formula & space group & case & method & remark & largest spin moment on one atom [μB] & experiment \\
\hline
gamma-MnO2 & C2/m & - & DFT-r2SCAN & not the ground state & 2.651 & MnO2 (P42/mnm): ordered moment = 2.34 μB (for Mn) \\
monoclinic Pb₂As₃O₆Br & #11 & substitutional Sn on the As site (site 1 of 3), 1/12 substitution & DFT-HSE06 & doubtful: differences from other cells or methods may come from unequal k-meshes, smearings or other settings & 0.142 & - \\
orthorhombic CrSbSe₃ & #62 & - & mBEEF & - & 3.203 & - \\
cubic Eu₂RuH₆ & #225 & (110) slab, slab thickness = 5.2 Å & DFT-PBEsol & - & 6.703 & - \\
KScIn2Br6 & R3 & neutral Br vacancy (site 1 of 2), 30-atom cell & DFT-PBEsol & - & 0.183 & - \\
tetragonal Ba₂CrO₃F & #129 & (100) slab, slab thickness = 3.9 Å & DFT-r2SCAN & - & 2.405 & - \\
trigonal RbMnVCl₆ & #149 & (112̄0) slab, slab thickness = 6.3 Å & DFT (LDA) & - & 4.277 & - \\
rhombohedral Tl₂MnGeCl₆ & #148 & (101̄0) slab, slab thickness = 8.3 Å & DFT (LDA) & not the ground state & 4.660 & - \\
CdVO3 & Pnma & (100) surface, 21.4 Å film & DFT-PBEsol & - & 0.745 & - \\
CaMn₂NP & - & (100) film, thickness ≈ 7 Å, indices referred to the ordered cell, Fe substituted for the outermost Mn & DFT-HSE06 & - & 2.819 & - \\
CoCu & R-3m & (10-11) surface, 6.4 Å film & DFT-HSE06 & - & 2.026 & - \\
triclinic ordered CuSn₀.₅Si₀.₅F₆ & #2 & - & TM & - & 0.805 & - \\